Simulation summary

Q: What does rMS-RPBEl give for ordered HgGa0.5Al0.5 [C2/m]?
A: The volume is 20.5 Å3/atom.

Task: estimate the PBEsol result for La2NaO6Ta [P2_1/c].
Answer: volume 13.7 Å3/atom

Q: What does BLYP give for HgNa2Se4Si [I-42m]?
A: The volume is 26.9 Å3/atom.

Task: estimate the PET-OMAD-S (machine-learned potential) result for GaMg5Sn [P4/mmm].
Answer: volume 21.9 Å3/atom

Q: What does PET-OMat-S+D3(BJ) (machine-learned potential) give for yttrium indium oxide [Pnma] (biaxial ε_∥ = +0.8%, (010) plane)?
A: The volume is 13.1 Å3/atom.
In the lab, unstrained YInO3 (P63cm) shows a volume of 13.86 Å³/atom (diffraction).

Task: estimate the r²SCAN-L result for Y2AgSn [Fm-3m].
Answer: volume 25.1 Å3/atom

Q: What does r²SCAN+D3(BJ) give for InV5 [Cmmm]?
A: The volume is 14.2 Å3/atom.

Q: What does LDA give for CuPd2 [I4/mmm]?
A: The volume is 13.1 Å3/atom.

Q: What does BEEF-vdW give for Cd2PbSe4Zn [Pm]?
A: The volume is 30.7 Å3/atom.

Q: What does PET-MAD-S 1.6 (machine-learned potential) give for CdKNaS4Sn [I-4]?
A: The volume is 26.7 Å3/atom.

Q: What does r²SCAN give for monoclinic gallium oxide (biaxial ε_∥ = -1%, (001) plane)?
A: The volume is 10.4 Å3/atom.
Measurements on unstrained Ga2O3 (C2/m) find a volume of 10.44 Å³/atom (273 K, diffraction).

Q: What does SevenNet-0 (machine-learned potential) give for ScMo5 [C2/m]?
A: The volume is 17.0 Å3/atom.

Task: estimate the r²SCAN result for zinc-blende mercury selenide [F-43m].
Answer: volume 29.6 Å3/atom
As measured, HgSe (F-43m) has a volume of 27.98 Å³/atom (diffraction).

Task: estimate the MACE-MPA-0+D3(BJ) (machine-learned potential) result for mercuric iodide [Cmc2_1].
Answer: volume 38.8 Å3/atom
In the lab, it shows a volume of 40.75 Å³/atom (diffraction).

Q: What does PET-MAD-S 1.6 (machine-learned potential) give for cadmium germanium arsenide [C2]?
A: The volume is 25.4 Å3/atom.

Q: What does r²SCAN give for ZnCdSn2P3As [P1]?
A: The volume is 24.7 Å3/atom.